Calculated properties

Calculations on Mg3ZnO4 (C2/m) (C2/m order with 46% unlike pairs) with MACE-MPA-0 (machine-learned potential) yield a volume of 10 Å³ per atom.
With RPBE, we obtain for Ge a volume of 25 Å³ per atom. In experiments on it, the volume is 22.64 Å³/atom (298 K, diffraction).
With MACE-MPA-0 (machine-learned potential), we obtain for Ba2HgIn2O6 (R-3m, #166) (remark: without LO-TO splitting) a highest zone-center phonon of 608 cm⁻¹.
With r²SCAN, we obtain for Li3PS4 (I-42m, #121) a volume of 20 Å³ per atom.
With DFT-LDA, we obtain for LaScBi2O6 (R3, #146) a calculated band gap of 2.9 eV.
Calculations on CdZnC4N4S4 (I-4, #82) with GGA-PBEsol yield a hole mass (harmonic mean over directions) of 4.000 m_e.
Calculations on α-quartz SiO2 with MACE-MPA-0 (machine-learned potential) yield an energy relative to the P213 structure of 5.59 meV/atom.
Calculations on RuCoGeSi (P4mm, #99) with SevenNet-0 (machine-learned potential) yield a bulk modulus of 195 GPa.
With rigid-ion Morse (force field), we obtain for Ba3Zr2SnO9 (P-3m1, #164) a volume of 15 Å³ per atom.
With PBEsol+D3(BJ), we obtain for ordered GaSe0.5S0.5 (P63mc, #186) ((0001) biaxial strain, ε = -0.5%) a volume of 22 Å³ per atom.
Calculations on a two-dimensional structure of BiInSe3 (in-plane εxx = εyy = +3%) with WC yield a calculated smallest direct gap of 1.303 eV.
With PET-OMat-S (machine-learned potential), we obtain for ordered Ga0.8Al0.2P (R3m, #160) ((0001) biaxial strain, ε = -2.25%) an energy relative to the unstrained cell of 12.22 meV/atom and a mean in-plane stress, positive in tension of -4.322 GPa.
With r²SCAN, we obtain for MgScAgTl (F-43m) a lowest optical phonon at the zone centre (negative if imaginary) of 78.47 cm⁻¹.
Calculations on KCa4AsO3 (P-6m2, #187) ((10-10) biaxial strain, ε = -1%) with GGA-PBE yield a hole mass (harmonic mean over directions) of 2.192 m_e, an energy relative to the unstrained cell of 1.058 meV/atom and a mean in-plane stress, positive in tension of -0.602 GPa.
With GGA-PBE, we obtain for Sn2ZnSeTe2 (P3m1, #156) a formation energy of -0.3 eV per atom.
With GGA-PBE, we obtain for La3RuAl2O9 (P4/mmm) a density of 6.833 g/cm³, a mean distance to the nearest neighbour of 2.073 Å, a lattice constant a of 3.876 Å, a lattice constant c of 11.58 Å and a mean distance from the Ru site to its 6 nearest neighbours of 1.973 Å.